DFT results

## hexagonal ordered TiP₀.₅Sb₀.₅ (P6₃/mmc, hexagonal), uniaxial strain ∥ [11-20]: -1%
LAK results
cell volume per atom: 18.4 Å^3/atom

## monoclinic CrIr₂ (C2/m, monoclinic)
HSE06 results
cell volume per atom: 13.0 Å^3/atom

## cubic BaNbO₃, +1% equibiaxial strain in (110)
r²SCAN results
cell volume per atom: 13.9 Å^3/atom
measured: unstrained BaNbO3 (Pm-3m): volume 13.18 Å³/atom (diffraction)

## cubic Pb₂RuBiO₆ (Fm-3m, cubic)
PBEsol results
cell volume per atom: 14.6 Å^3/atom

## orthorhombic GeSe₂ (Fdd2, orthorhombic), -2.4% equibiaxial strain in (100)
r²SCAN results
cell volume per atom: 29.4 Å^3/atom

## fcc Ar (Fm-3m)
LDA results
cell volume per atom: 30.0 Å^3/atom

## cubic Ti₇AlN₂ (Fm-3m, cubic)
PBEsol results
cell volume per atom: 13.9 Å^3/atom

## rhombohedral Cd₃MgS₂Te₂ (R3m, rhombohedral)
r²SCAN+rVV10 results
cell volume per atom: 29.1 Å^3/atom